Al4PAs3 (space group Pmm2) (+1% equibiaxial strain in (001)) was studied in LAK, where its theoretical band gap equals 2.10 eV.
lithium carbonate (space group C2/m) was studied in PBEsol, where its theoretical band gap equals 4.41 eV. When Li2CO3 (C2/c) is measured, the optical gap is 7.5 eV (roughly, between 7.1 and 7.6 eV by the onset's assumed shape, at 295 K, by reflection electron energy loss spectroscopy).
YAl3N4 (space group Cm) was studied in PBEsol, where its theoretical band gap equals 2.35 eV.
Ti5Co11 (space group P4mm) (+1.6% biaxial strain in the (100) plane) was studied in PBEsol, where its theoretical band gap equals 0.00 eV.
Si3CGe2 (space group P3m1) (external pressure of 2 GPa) was studied in LDA, where its theoretical band gap equals 0.00 eV.
Within PBE0, HfSnS4 (space group P3m1) (+2% equibiaxial strain in (0001)) is found to have a theoretical band gap of 2.50 eV.
Within HSE06@PBE, cubic sodium tantalate (+3% (001) biaxial strain, out-of-plane dimension fixed) is found to have a theoretical band gap of 3.95 eV. Measurements on unstrained NaTaO3 (perovskite, Pnma) find a band gap of 4.0 eV (powder, diffuse reflectance).
InGa2Al3N6 (space group Cm) was studied in HSE06@PBE, where its theoretical band gap equals 3.18 eV.
Within revPBE, a nanosheet of SrHfTe6 (in-plane εxx = εyy = +1%) is found to have a theoretical band gap of 0.00 eV.
Ge4TeSe3 (space group R3m) was studied in PBEsol (remark: doubtful: the gap is so narrow that the bands may be crossed or inverted), where its theoretical band gap equals 0.08 eV.
Within HSE06@PBE, Pb2HfSnO6 (space group P4/mmm) is found to have a theoretical band gap of 3.63 eV.
Within PW91, NiPtAl6 (space group P-6m2) is found to have a theoretical band gap of 0.00 eV.
Within GW (G₀W₀@PBE), Li2AgAlN2 (space group Pmn21) (external pressure of 12 GPa) (remark: doubtful: the step to a band edge, which was taken from another method's bands, may not hold here) is found to have a theoretical band gap of 0.76 eV.
Within LDA, a nanosheet of Zr3S2Se4 is found to have a theoretical band gap of 0.42 eV.
Within LDA, PdNi3Ge2Si2 (space group Pm) (+2.4% equibiaxial strain in (100)) is found to have a theoretical band gap of 0.00 eV.
RbNaPb2Cl6 (space group P4/mmm) was studied in revPBE+D3(BJ), where its theoretical band gap equals 1.80 eV.
AlGaV2Se8 (space group C2) (-0.75% equibiaxial strain in (001)) was studied in PBE0+D3(BJ)-ATM, where its theoretical band gap equals 1.58 eV.
Within WC, SnSi2 (space group Cm) is found to have a theoretical band gap of 0.00 eV.
MgCdF4 (space group Cmmm) (-1.5% equibiaxial strain in (010)) was studied in HSE06, where its theoretical band gap equals 6.53 eV.
sinoite (disilicon dinitride oxide) ([001] axis strained uniaxially by +0.5%) was studied in GLLB-SC, where its theoretical band gap equals 7.84 eV.
Within PBEsol+D3(BJ), cesium lead bromide (space group Pm-3m) (constrained to the CsPbI3 lattice) is found to have a theoretical band gap of 1.92 eV.
Ruddlesden-Popper Ba2ZrO4 (space group I4/mmm) was studied in GLLB-SC, where its theoretical band gap equals 5.92 eV.
Within HSE06@PBE, PtH4 (space group I41md) (+2% biaxial strain in the (001) plane, other dimensions held) is found to have a theoretical band gap of 3.07 eV.
Within HSE06@PBE, LaSO (space group Cmce) (-2.25% biaxial strain in the (001) plane) is found to have a theoretical band gap of 2.62 eV. When LaSO (Cmce) is measured, the optical gap is 2.56 eV (the onset of absorption within the sulphur pairs, at an unstated temperature, by diffuse reflectance, on a powder).